Computed values

* ordered Ga0.5Al0.5P0.5As0.5 (R3m), under biaxial strain of -1% in the (11-20) plane: GFN1-xTB (tight binding) cell volume per atom 22.0 A^3/atom
* 4H-SnSe2 (P63mc): PBE+D3(BJ) cell volume per atom 25.5 A^3/atom; vs experimental value: SnSe2 (P-3m1): volume 25.74 Å³/atom (diffraction)
* KTaO3 (Pm-3m), +2.4% biaxial strain in the (111) plane: r²SCAN cell volume per atom 13.1 A^3/atom; vs experimental value: unstrained KTaO3 (Pm-3m): volume 12.69 Å³/atom (298 K, diffraction)
* chalcopyrite CdSiAs2 (I-42d), under biaxial strain of +1.5% in the (001) plane: WC cell volume per atom 24.0 A^3/atom